Crystal & Space group & Case & experimental value & Method & Remark & Result \\
\hline
vanadium molybdenum nickel silicide (VMo₂NiSi₂) & Pmma & - & - & GGA-PBE & - & volume 13.5 Å³/atom \\
mercury tin sulfide (HgSnS₂) & P-6m2 & in the unit cell of CdSnS₂ & - & LDA & - & calculated band gap 0.00 eV \\
CdI2-type platinum diselenide & - & - & a = 3.724, c = 5.062 Å (trigonal, C6), density = 9.53 g/cm³ & PBE+D3(BJ) & - & lattice constant a 3.772 Å; lattice constant c 4.818 Å; density 9.877 g/cm³; mean distance to the nearest neighbour 2.526 Å \\
Mg₂SnSiO₆ & R3 & - & - & MACE-MPA-0 (machine-learned potential) & - & elastic constant C44 65.49 GPa; Poisson's ratio (Hill average) 0.269; longitudinal speed of sound in a polycrystal 7.567 km/s; transverse speed of sound in a polycrystal 4.257 km/s; elastic Debye temperature 647.0 K \\
Hg5Zn3S7Se & P3m1 & - & - & HSE & - & calculated band gap 0.41 eV \\
Zr-Co-Ag compound Zr₂CoAg & Amm2 & -1% (010) biaxial strain & - & PET-OMat-S (machine-learned potential) & - & volume 18.5 Å³/atom \\
copper tin oxide (CuSnO₂) & P4/nmm & - & - & MACE-MPA-0 (machine-learned potential) & - & volume 16.5 Å³/atom \\
cadmium tin oxide (CdSnO₂) & P4mm & - & - & PBE0@PBE & - & calculated smallest direct gap 1.976 eV \\
gallium aluminum phosphide (Ga₂AlP₃) & I-4m2 & - & - & GGA-PBEsol & - & volume 20.2 Å³/atom \\
rutile tin dioxide & - & +0.5% (001) biaxial strain & unstrained SnO2 (rutile (cassiterite), P42/mnm): highest zone-centre phonon = 773 cm⁻¹ (Raman) & PET-MAD-S 1.6 (machine-learned potential) & without LO-TO splitting & highest zone-center phonon 751 cm-1 \\
gallium antimonide (GaSb) & P6₃mc & in the unit cell of InSb & unstrained GaSb (phase not stated): shear modulus = 34.2 GPa (isotropic average); unstrained GaSb (sphalerite, F-43m): Young's modulus = 76 GPa & GGA-PBE & doubtful & shear modulus (Hill average) 20.18 GPa; Young's modulus (Hill average) 42.24 GPa; elastic constant C11 43.93 GPa; elastic constant C12 2.32 GPa; elastic constant C13 -0.32 GPa; elastic constant C33 48.51 GPa \\
ruthenium monosilicide (RuSi) & P6₃/mmc & hexagonal wurtzite as starting point & - & MACE-MPA-0 (machine-learned potential) & - & volume 17.0 Å³/atom \\